1. InAl3N4 (space group Pm), +1% biaxial strain in the (001) plane: DFT (r2SCAN) elastic strain energy 2.570 meV/atom, average of the two in-plane principal stresses (tension taken as positive) 3.620 GPa
2. InSb3Se2Te4 (space group Imm2): PET-OMat-S (machine-learned potential) enthalpy of formation -0.1 eV/atom
3. monoclinic Ni<sub>4</sub>Au<sub>3</sub> (space group C2/m, No. 12), spins ferromagnetic: DFT (r2SCAN) magnetic moment per atom 0.4 μB per atom
4. orthorhombic VCaSe<sub>3</sub> (space group Pnma, No. 62): DFT (LDA) average DOS within approximately ±0.4 eV of the Fermi level 0.563 states/eV per atom, spin polarization near the Fermi level 83.73 %, max. atomic spin moment m<sub>s</sub> 1.568 μB
5. tetragonal FeLiSe<sub>2</sub> (space group I-42d, No. 122): DFT (r2SCAN) (remark: not the ground state; doubtful: it relaxed to a cell whose proportions differ from the given one's by over 8%) enthalpy of formation -0.7 eV/atom
6. tetragonal NiPd<sub>3</sub>Mn<sub>4</sub> (space group I4/mmm, No. 139): DFT (PBEsol) elastic tensor component C<sub>44</sub> 98.09 GPa, ν<sub>VRH</sub> 0.344, polycrystalline longitudinal elastic wave velocity v<sub>l</sub> 5.055 km/s, polycrystalline transverse sound velocity 2.464 km/s, Debye temperature from elastic wave velocities 343.6 K
7. tetragonal BiIn<sub>4</sub>S<sub>3</sub> (space group I4/mmm, No. 139), at 6 GPa: DFT (PBEsol) average DOS within approximately ±0.2 eV of the Fermi level 0.342 states/eV per atom
8. tetragonal Pt<sub>3</sub>RuZr<sub>2</sub>Si<sub>4</sub> (space group P-4m2, No. 115): r2SCAN+rVV10 (remark: doubtful: it includes the strain energy of another functional's geometry) enthalpy of formation -1.0 eV/atom
9. PbFe2F6 (space group P-31m): MS-PBEl magnetic moment per atom 0.9 μB per atom
10. β-HgS, -1.2% uniaxial strain along [111]: DFT (PBEsol) V/N 25 Å³ per atom; vs measured: unstrained HgS (F-43m): volume 25.05 Å³/atom (diffraction)
11. cubic AgBC<sub>4</sub>N<sub>4</sub> (space group P-43m, No. 215): DFT (PBEsol) Hill shear modulus 4.30 GPa, Young's modulus E in the Hill approximation 12.48 GPa, elastic tensor component C<sub>11</sub> 45.70 GPa, elastic tensor component C<sub>12</sub> 40.90 GPa, elastic tensor component C<sub>44</sub> 6.35 GPa
12. NiPdZn10 (space group Imm2), +1.5% uniaxial strain along [010]: DFT (r2SCAN) distance from Zn to its farthest first-shell neighbor 2.791 Å, average Poisson strain -0.514 %
13. TiW2CuCo8 (space group P3m1): MACE-MPA-0 (machine-learned potential) (remark: without LO-TO splitting) highest phonon wavenumber at q = 0 (without LO–TO splitting) 337 cm^-1
14. cubic PtHfSr<sub>2</sub>O<sub>6</sub> (space group Fm-3m, No. 225), at 5 GPa: hybrid DFT (HSE06) theoretical band-gap energy 3.9 eV
15. Al7N2P3As2 (space group R3m): PET-OMAD-S (machine-learned potential) Hill shear modulus 36.79 GPa, Young's modulus E in the Hill approximation 97.28 GPa, elastic tensor component C<sub>11</sub> 132.6 GPa, elastic tensor component C<sub>12</sub> 70.91 GPa, elastic tensor component C<sub>13</sub> 55.18 GPa, elastic tensor component C<sub>33</sub> 199.4 GPa
16. In5AlSb6 (space group C222): DFT (PBEsol) enthalpy of formation -0.1 eV/atom
17. orthorhombic PtSr<sub>2</sub>CdO<sub>5</sub> (space group Immm, No. 71): DFT (r2SCAN) V/N 15 Å³ per atom
18. monoclinic Pb<sub>3</sub>MgS<sub>4</sub> (space group C2/m, No. 12), +2% biaxial strain in the (001) plane, other dimensions held: DFT (PBEsol) conduction-band effective mass 0.25 m0
19. rhombohedral Fe<sub>4</sub>Ti<sub>3</sub>Mg (space group R-3m, No. 166): DFT (r2SCAN) (remark: doubtful) elastic tensor component C<sub>13</sub> 52.22 GPa, elastic tensor component C<sub>33</sub> 201.0 GPa, elastic tensor component C<sub>44</sub> 55.76 GPa, max. atomic spin moment m<sub>s</sub> 2.415 μB, ν<sub>VRH</sub> 0.255, polycrystalline longitudinal elastic wave velocity v<sub>l</sub> 5.701 km/s
20. cubic FeLuSr<sub>2</sub>O<sub>6</sub> (space group Fm-3m, No. 225): vdW-DF2 (remark: doubtful: the gap is so narrow that the bands may be crossed or inverted) theoretical band-gap energy 0.1 eV
21. orthorhombic Cu<sub>3</sub>Pt<sub>3</sub>Hf<sub>2</sub> (space group Pmmm, No. 47): hybrid DFT (HSE06) theoretical band-gap energy 0.0 eV
22. orthorhombic W<sub>5</sub>Nb<sub>2</sub>Ta (space group Cmcm, No. 63): DFT (PBEsol) enthalpy of formation -0.1 eV/atom
23. orthorhombic Cu<sub>2</sub>Se<sub>3</sub> (space group Cmcm, No. 63), +0.8% biaxial strain in the (010) plane: DFT (LDA) average DOS within approximately ±0.2 eV of the Fermi level 0.497 states/eV per atom
24. AlB2-type ZrB2 (space group P6/mmm): SCAN average DOS within approximately ±0.2 eV of the Fermi level 0.105 states/eV per atom